{"compound": "vacancy-ordered double perovskite cesium hexabromoplatinate(IV)", "method": "PBEsol", "E_form [eV per atom]": -1.22}
{"compound": "BaZrO3 (barium zirconium oxide)", "space_group": "I4/mcm, No. 140", "system": "(100) slab, 9.0 Å thick", "method": "r2SCAN+D3(BJ)-ATM", "conduction band minimum below the vacuum level [eV]": 2.05}
{"compound": "ordered Ga0.5Al0.5", "space_group": "C2/m, No. 12", "system": "neutral Va_Al defect, 36-atom host supercell, Al-rich regime", "method": "r2SCAN", "remark": "doubtful: it includes the strain energy of another functional's geometry", "formation energy [eV]": 0.01}
{"compound": "chalcopyrite MgSnAs2", "system": "(110) slab, 10.8 Å thick", "method": "HSE06@PBE", "VBM depth below vacuum [eV]": 5.53}
{"compound": "Ta3Nb5N8", "space_group": "P3m1", "method": "optB88-vdW", "N(E) within ~0.4 eV of E_F [states/eV per atom]": 0.105}
{"compound": "ScVMnCo", "space_group": "P4mm, No. 99", "method": "PBEsol", "theoretical energy band gap [eV]": 0.00}
{"compound": "Al", "space_group": "Fm-3m", "method": "PBEsol", "N(E) within ~0.4 eV of E_F [states/eV per atom]": 0.418}
{"compound": "hcp cobalt metal", "space_group": "P63/mmc, No. 194", "measured": "volume = 11.07 Å³/atom (diffraction)", "method": "SevenNet-l3i5 (machine-learned potential)", "mean atomic volume [A^3/atom]": 10.8}
{"compound": "HfTe2 (hafnium(IV) telluride)", "system": "two-dimensional (2D) nanosheet", "method": "LDA", "N(E) within ~0.4 eV of E_F [states/eV per atom]": 0.189}
{"compound": "ZrO2", "space_group": "P42/nmc", "system": "(100) surface, 7.2 Å film", "method": "PW91", "VBM depth below vacuum [eV]": 5.82}
{"compound": "NbIrSi", "space_group": "Pnma, No. 62", "system": "(001) slab, 3.6 Å thick", "method": "PBEsol", "electron work function [eV]": 4.25}
{"compound": "PdNiSi2", "space_group": "P21/m, No. 11", "method": "MACE-MPA-0 (machine-learned potential)", "modulus of rigidity (Hill average) [GPa]": 66.46, "Hill-averaged Young's modulus [GPa]": 174.9, "Poisson's ratio from the Hill-averaged bulk and shear moduli": 0.316, "polycrystalline longitudinal sound velocity [km s⁻¹]": 6.002, "polycrystalline transverse sound velocity [km s⁻¹]": 3.112, "elastic Debye temperature θ_D [K]": 436.8}
{"compound": "HfZrGeSi3", "space_group": "C2", "method": "PET-OMat-S (machine-learned potential)", "E_mix (ref. Hf2GeSi3 and Zr2GeSi3, both C2) [meV atom⁻¹]": 0.026}
{"compound": "SnO", "system": "Sb substituting for Sn in a sheet, 25% Sb", "method": "PBE+D3+SOC", "N(E) within ~0.4 eV of E_F [states/eV per atom]": 0.511}
{"compound": "Ga3As2Sb", "space_group": "I-4m2, No. 119", "system": "In_Ga defect (next to 4 As), substituted fraction x = 1/15", "method": "PW91", "remark": "doubtful: it includes the strain energy of another functional's geometry", "energy of substitution [eV]": 0.19}
{"compound": "delta-WN", "space_group": "P-6m2", "system": "(11-20) surface, 11.5 Å film", "method": "PBE", "average nearest-neighbor distance ⟨d_NN⟩ [angstrom]": 2.151, "z_max − z_min of the slab's atomic positions [angstrom]": 9.907, "shortest interatomic contact [angstrom]": 2.101}
{"compound": "AlInO3", "space_group": "R32, No. 155", "system": "neutral Va_In defect, 40-site supercell", "method": "revPBE", "total spin magnetic moment of the cell [μB]": 3, "largest atomic spin magnetic moment [μB]": 0.388}
{"compound": "Na2AgCuI4", "space_group": "P-42m, No. 111", "method": "PBE+D3", "remark": "doubtful: the cell and its end members may not have kept one structure", "E_mix (ref. Na3CuI4 and Ag3CuI4, both P-43m) [meV atom⁻¹]": 6.668}
{"compound": "Au2CuSn3", "space_group": "P-3m1, No. 164", "system": "(10-10) slab, 11.1 Å thick", "method": "PBE", "electron work function [eV]": 4.31}
{"compound": "TiAu2", "space_group": "I4/mmm, No. 139", "measured": "volume = 16.74 Å³/atom (diffraction)", "method": "PBEsol", "mean atomic volume [A^3/atom]": 16.4}
{"compound": "low quartz (silicon(IV) oxide)", "system": "(0001) slab, 9.1 Å thick", "measured": "SiO2 (quartz, P3121): mean surface energy = 0.78 J/m² (powder)", "method": "PBEsol", "surface energy σ [J m-2]": 2.38}
{"compound": "WAl4", "space_group": "P1", "system": "neutral W-on-Al antisite (site 6 of 7), 30-atom cell, W-rich", "method": "SCAN", "remark": "doubtful: it includes the strain energy of another functional's geometry", "formation energy [eV]": 0.86}
{"compound": "Ti2IrPtSi4", "space_group": "Pm, No. 6", "system": "Mg_Ti defect (site 2 of 2), substituted fraction x = 1/8", "method": "PBEsol", "lattice parameter along the a axis [angstrom]": 4.628, "b-axis length [angstrom]": 3.845, "unit-cell parameter c [angstrom]": 6.451, "mean dopant–neighbour distance over the 7 closest atoms [angstrom]": 2.637, "ΔV_atom/V_atom [%]": 1.140}
{"compound": "ordered Sn0.5Ge0.5", "space_group": "R-3m, No. 166", "system": "(0001) slab, 14.4-Å-thick slab passivated with hydrogen", "method": "PBEsol", "remark": "doubtful", "N(E) within ~0.2 eV of E_F [states/eV per atom]": 0.030}
{"compound": "1T'-tantalum(IV) telluride", "space_group": "C2/m, No. 12", "method": "PET-OMat-S (machine-learned potential)", "E_form [eV per atom]": -0.38}
{"compound": "ordered Hf0.5Zr0.5N", "space_group": "P4/mmm, No. 123", "method": "PBEsol", "N(E) within ~0.2 eV of E_F [states/eV per atom]": 0.308, "average band velocity magnitude at E_F [10⁵ m/s]": 10.12}
{"compound": "LiSbO3 (lithium metaantimonate)", "space_group": "R-3, No. 148", "measured": "c = 14.57 Å (powder)", "method": "PBE", "mass density [g cm⁻³]": 4.946, "average nearest-neighbor distance ⟨d_NN⟩ [angstrom]": 2.020, "lattice parameter along the a axis [angstrom]": 5.274, "unit-cell parameter c [angstrom]": 14.78, "Sb–neighbour distance averaged over the 6 closest atoms [angstrom]": 2.023}
{"compound": "wolframite-type scandium orthotantalate", "system": "neutral Ta_Sc defect, 24-site supercell", "method": "HSE06", "theoretical width of the largest electronic gap close to E_F [eV]": 4.521, "theoretical electronic gap between occupied and empty levels [eV]": 0.561, "total spin magnetic moment of the cell [μB]": 2, "largest atomic spin magnetic moment [μB]": 0.613}
{"compound": "ZrSnS2Se2", "space_group": "P2/m, No. 10", "method": "PBE+D3(BJ)", "mean atomic volume [A^3/atom]": 23.9}
{"compound": "LiAlO2", "space_group": "P41212", "system": "(001) surface, 6.3 Å film", "method": "PET-OMat-S (machine-learned potential)", "surface energy σ [J m-2]": 1.55}
{"compound": "HfTi2N3", "space_group": "I4/mmm, No. 139", "system": "Zr_Ti defect, 25% Zr doping", "method": "PBEsol", "lattice parameter along the a axis [angstrom]": 3.103, "unit-cell parameter c [angstrom]": 13.15, "mean dopant–neighbour distance over the 6 closest atoms [angstrom]": 2.208, "ΔV_atom/V_atom [%]": 4.182}
{"compound": "ZrIr3", "system": "(111)-cut slab, ~9 Å thick, outermost Ir replaced by Ru", "method": "PBEsol", "N(E) within ~0.2 eV of E_F [states/eV per atom]": 1.225, "largest atomic spin magnetic moment [μB]": 0.000}